DFT results

At the SevenNet-0 (machine-learned potential) level, ordered In₀.₅Sc₀.₅N (P3m1, trigonal) (remark: without LO-TO splitting) shows a highest-frequency Γ mode without LO–TO splitting of 595 cm⁻¹.
At the revPBE level, WFe (Cmmm) (+2% uniaxial strain along [001]) shows a calculated bandgap energy of 0.00 eV.
At the DFT-PBE level, As1 Ga1 In1 P1 (I2₁2₁2₁, orthorhombic) (under uniaxial strain of -1% in the [010] direction) (remark: doubtful: the gap is so narrow that the bands may be inverted) shows a harmonic average of the effective mass of holes over crystal directions of 0.050 m0.
At the MACE-MPA-0+D3(BJ) (machine-learned potential) level, MgZn2O3 (Cm) (Cm order with 39% unlike pairs) shows a configurational energy relative to the ordered Cm structure containing 50% unlike pairs of 2.665 meV/atom.
According to PET-OMAD-S (machine-learned potential), ordered NiP₀.₅As₀.₅ (P6̄m2, hexagonal) (+3% biaxial strain in (0001), no Poisson relaxation) (remark: without LO-TO splitting) has a highest-frequency Γ mode without LO–TO splitting of 308 cm⁻¹.
At the DFT-PBEsol level, Ni1 Pd1 Pt2 Si4 (Pm, monoclinic) (under 4 GPa pressure) shows a DOS within ~0.2 eV of E_F of 0.261 states/eV per atom.
According to DFT-r2SCAN, a two-dimensional structure of ordered W₀.₅Mo₀.₅Se₂ has a unit-cell parameter a of 3.319 Å, a cell length b of 5.749 Å, a mean nearest-neighbour (NN) spacing of 2.532 Å and a thickness between the outermost atoms of 3.319 Å.
According to DFT-PBEsol, AlAg (Pm-3m) has a V/N of 16.2 A^3/atom. Experimentally, AlAg (R-3m) has a volume of 17.18 Å³/atom (diffraction).
According to rev-vdW-DF2, ScBN2 (Pmm2) has a calculated bandgap energy of 0.31 eV.
At the PBE+D3(BJ) level, Mo1 S8 V1 W2 (P6̄m2, hexagonal) shows a magnetization M of 0.07 μB per atom.
According to DFT-PBEsol, rock-salt InN (Fm3̄m, cubic) (remark: doubtful) has a DOS within ~0.2 eV of E_F of 0.010 states/eV per atom.
According to PET-MAD-S 1.6 (machine-learned potential), Al1 Co1 (P2₁3, cubic) has a lowest Γ-point phonon frequency excluding acoustic modes (imaginary reported as negative) of 167.6 cm⁻¹.
According to PET-MAD-S 1.6 (machine-learned potential), ordered Cd₀.₅Hg₀.₅Se (P3m1, trigonal) (-3% (112̄0) biaxial strain) (remark: without LO-TO splitting) has a highest-frequency Γ mode without LO–TO splitting of 187 cm⁻¹.
At the DFT-PBEsol level, Cs2TaNbO6 (P4/mmm) shows a lowest Γ-point phonon frequency excluding acoustic modes (imaginary reported as negative) of -341.4 cm⁻¹, a ⟨ε_∞⟩ of 7.050 and a direction-averaged n(0) of 2.655.
According to PET-MAD-S 1.6 (machine-learned potential), C1 Si3 (C2, monoclinic) has a formation energy per atom of 0.45 eV per atom.
At the HSEsol level, a two-dimensional structure of ordered PbS₀.₅Se₀.₅ (uniaxial Δa/a_0 = +2%, with a the shortest lattice vector) shows a calculated minimum direct band gap of 1.723 eV.
According to DFT-PBE, C3 Ge1 Pb4 (P4̄m2, tetragonal) (under 6 GPa pressure) has a calculated bandgap energy of 0.00 eV.
At the GW (G0W0@PBE) level, LiInO2 (P3m1) (on the lattice of LiGaO2) shows a calculated minimum direct band gap of 1.604 eV.
At the MS2 level, V2Se5 (I4/mmm) (remark: doubtful: it includes the strain energy of another functional's geometry) shows a formation energy per atom of -0.10 eV per atom.
According to non-SCC DFTB (tight binding), 3C-SiC (F-43m) has a relative energy E_rel (reference: R3m structure) of -5.09 meV/atom.
At the DFT (LDA) level, Ga1 O3 Sc1 (C2/m, monoclinic) shows a calculated bandgap energy of 3.35 eV.
According to DFT-PBE, Mg1 N2 Sn1 (R3m, rhombohedral) has a lowest Γ-point phonon frequency excluding acoustic modes (imaginary reported as negative) of 122.7 cm⁻¹.
According to DFT-PBE, Pb2ZrHfO6 (R3m) (-0.8% uniaxial strain along [0001]) has an electron effective mass m* of 0.36 m0.
According to PBE+D3(BJ), Bi1 I3 (P3̄, trigonal) (+2.4% (0001) biaxial strain) has a V/N of 47.0 A^3/atom. Experimentally, unstrained Bi1 I3 (P-3) has a volume of 41.94 Å³/atom (diffraction).